* ScKSe2 in R3m, #160: r2SCAN meta-GGA atomic volume 28.7 Å³/atom
* NbNi4 in I4/m, #87: PET-OMat-S (machine-learned potential) atomic volume 12.1 Å³/atom
* Ba2SrO3 in P-3m1: GGA-PBEsol atomic volume 19.3 Å³/atom
* zirconium orthosilicate in I4_1/amd, #141, (110) biaxial strain, ε = +2%: r2SCAN meta-GGA atomic volume 11.1 Å³/atom [measured: unstrained ZrSiO4 (I41/amd): volume = 10.99 Å³/atom (diffraction)]
* ZrAuGa2 in P4/mmm, #123: HSE06 hybrid DFT atomic volume 17.5 Å³/atom
* WRh in P4/mmm, #123: r2SCAN meta-GGA atomic volume 14.6 Å³/atom
* LaCu2Au in P4/mmm, #123: r²SCAN+D3(BJ)-ATM+SOC atomic volume 19.9 Å³/atom
* Mo2B3 in Imm2, #44: HSE12s atomic volume 9.5 Å³/atom
* Zn4RhNi in I4/mmm, #139: optB86b-vdW atomic volume 15.9 Å³/atom
* Na2LaBiS4 in P2/m, #10: r²SCAN+D4 atomic volume 24.4 Å³/atom
* PtNi2Co3 in P4/mmm, #123: EAM (force field) atomic volume 11.6 Å³/atom
* Mg2AuCu in P4/mmm, #123: GGA-PBEsol atomic volume 16.2 Å³/atom
* Sr2RuCdO6 in C2/m, #12: GGA-PBEsol atomic volume 13.2 Å³/atom
* ordered Sn0.25Ge0.75S2 in C2, #5: DFT-LDA (remark: doubtful: it relaxed to a cell whose proportions differ from the given one's by over 8%) atomic volume 22.7 Å³/atom
* Sc2S2Te in Immm, #71: r2SCAN meta-GGA atomic volume 25.2 Å³/atom
* Ga2BiSbO8 in Cmmm, #65: DFT-LDA atomic volume 11.2 Å³/atom
* ScGa2AlN4 in P-4m2: MACE-MPA-0 (machine-learned potential) atomic volume 12.1 Å³/atom
* Cu2ZrP2 in P-3m1, #164: HSE06 hybrid DFT atomic volume 15.5 Å³/atom
* BaMgAl2Ga in F222, #22: OFR2 atomic volume 24.1 Å³/atom
* HfAu4 in I4/m, #87, +1% axial strain in the [001] direction: HISS atomic volume 17.7 Å³/atom
* HfRuI6 in P-31m, #162: vdW-DF atomic volume 40.7 Å³/atom
* Ta3Ru2In3 in P-62m: PET-MAD-S 1.6 (machine-learned potential) atomic volume 18.1 Å³/atom
* TaPd in P4/nmm, #129: HSE12s atomic volume 16.3 Å³/atom
* Mg2ZnPb3Se3Te3 in P31m, #157: HISS atomic volume 30.8 Å³/atom